Computed values

Compound; Space group; lab value; Method; Remark; εs
B1 barium sulfide; -; static permittivity 11.3; DFT (r2SCAN); -; 13
alpha-BiB3O6; C2; static permittivity 12 (α, single crystal, 298 K, eps11 component, constant stress, impedance method); BLYP; it relaxed far from the starting structure; 8
rocksalt barium oxide; Fm-3m; static permittivity 34 (dielectric measurement up to radio frequencies); r2SCAN+rVV10; -; 51
rocksalt strontium oxide; Fm-3m; static permittivity 13.3 (cubic); DFT-PBE; -; 21
CaCuP2O7; P21/c; static permittivity 7.33 (ceramic, at microwave frequency); BLYP; -; 9
rocksalt lead selenide; -; static permittivity 203 (rocksalt, 300 K); DFT (r2SCAN); -; 412
ErFeO3; Pnma; -; r2SCAN+U, with HSE06's ε∞; -; 24
calcite CaCO3; R-3c; static permittivity 8 (calcite); BLYP; -; 8